MS2 gives rock-salt hafnium carbide [Fm-3m] an elastic constant C33 of 557 GPa, an elastic constant C44 of 180 GPa and an elastic constant C66 of 180 GPa. When it is measured, the C44 is 180 GPa.
PBE0 predicts that ilmenite-type magnesium titanate has an elastic constant C33 of 287 GPa, an elastic constant C44 of 83.8 GPa and an elastic constant C66 of 102 GPa.
BLYP predicts that B2 cesium chloride has an elastic constant C33 of 29.0 GPa, an elastic constant C44 of 2.7 GPa and an elastic constant C66 of 2.7 GPa. In the lab, it shows a C44 of 8.04 GPa (CsCl type, single crystal, 298 K).
revPBE+D3 gives CaGeO3 perovskite [Pnma] an elastic constant C33 of 301 GPa, an elastic constant C44 of 116 GPa and an elastic constant C66 of 134 GPa.
PBE+U gives Fe<sub>4</sub>O<sub>5</sub> [Cmcm] an elastic constant C33 of 255 GPa, an elastic constant C44 of 61.3 GPa and an elastic constant C66 of 57.7 GPa.
optB88-vdW predicts that vanadium aluminum carbide MAX phase [P6<sub>3</sub>/mmc] has an elastic constant C33 of 318 GPa, an elastic constant C44 of 146 GPa and an elastic constant C66 of 129 GPa.
BLYP gives calcite (calcium carbonate) an elastic constant C33 of 81.6 GPa, an elastic constant C44 of 31.2 GPa and an elastic constant C66 of 44.1 GPa. Experimentally, it has a C33 of 84 GPa (calcite), a C44 of 32.74 GPa (calcite, single crystal, 298 K) and a C66 of 43.3 GPa (calcite, single crystal).
HSEsol gives K2SO4 [Pnma] an elastic constant C33 of 55.7 GPa, an elastic constant C44 of 9.5 GPa and an elastic constant C66 of 19.3 GPa.
MS2 gives forsterite (Mg2SiO4) [Pnma] an elastic constant C33 of 334 GPa, an elastic constant C44 of 82.4 GPa and an elastic constant C66 of 69.3 GPa.
BEEF-vdW gives γ-nickel orthosilicate an elastic constant C33 of 306 GPa, an elastic constant C44 of 84.4 GPa and an elastic constant C66 of 84.4 GPa. Experiment gives it a C44 of 106 GPa (single crystal, 293 K, Brillouin spectroscopy).
PBE+D3 gives rock-salt RbF [Fm-3m] an elastic constant C33 of 57.7 GPa, an elastic constant C44 of 9.9 GPa and an elastic constant C66 of 9.9 GPa. In the lab, it shows a C44 of 9.25 GPa (300 K).
optB86b-vdW gives BiCuOSe (bismuth copper oxyselenide) [P4/nmm] an elastic constant C33 of 96.2 GPa, an elastic constant C44 of 30.3 GPa and an elastic constant C66 of 43.1 GPa.